When zincblende ZnO is calculated with PBEsol+D3, the Voigt–Reuss–Hill shear modulus is 18.11 GPa, the isotropic Young's modulus in the Voigt–Reuss–Hill (VRH) scheme is 51.94 GPa, the single-crystal elastic constant C11 is 136.7 GPa, the single-crystal elastic constant C12 is 128.8 GPa, the single-crystal elastic constant C44 is 43.28 GPa and the polycrystalline Poisson's ratio ν (Hill average) is 0.434. As measured, ZnO (hexagonal, P63mc) has a shear modulus of 45 GPa (polycrystal, 293 K) and a Poisson's ratio of 0.358 (polycrystal, 293 K). As measured, ZnO (wurtzite, P63mc) has a Young's modulus of 124 GPa.

When a sheet of SnO2 is calculated with HSE06@PBE, the EA is 5.26 eV.

When rutile HfO2 (P42/mnm, #136) is calculated with r2SCAN, the volume per atom is 12.6 Å³/atom. When HfO2 (P21/c) is measured, the volume is 11.53 Å³/atom (diffraction).

We ran PBE+D3(BJ) on C (Fd-3m) and found that its calculated lowest direct bandgap is 5.641 eV. As measured, it has a smallest direct gap of 7.2 eV (diamond, 298 K).

When a (010)-oriented surface of O2 Si1 (Cc, #9) (film thickness 12.8 Å) is calculated with WC, the EA is 4.49 eV. When O2 Si1 (amorphous) is measured, the electron affinity is 0.9 eV (298 K).

We ran SCAN on an O substitutional on N (ON) (site 1 of 3) in N5 Ti4 Zr1 (Immm, #71) (20% O doping) and found that its near-Fermi-level density of states (DOS, window half-width ≈ 0.4 eV) is 0.476 states/eV per atom.

When P2 Pb1 Sn1 (P3m1, #156) is calculated with PBE+D3(BJ), the volume per atom is 30.2 Å³/atom.

We ran LDA on neutral antisite Se on the Cd sublattice (SeCd) (site 1 of 6) in Cd6 S1 Se3 Te2 (P3m1, #156) (36 atoms per supercell, pure elements as reference) (remark: doubtful: it includes the strain energy of another functional's geometry) and found that its formation enthalpy is 2.97 eV.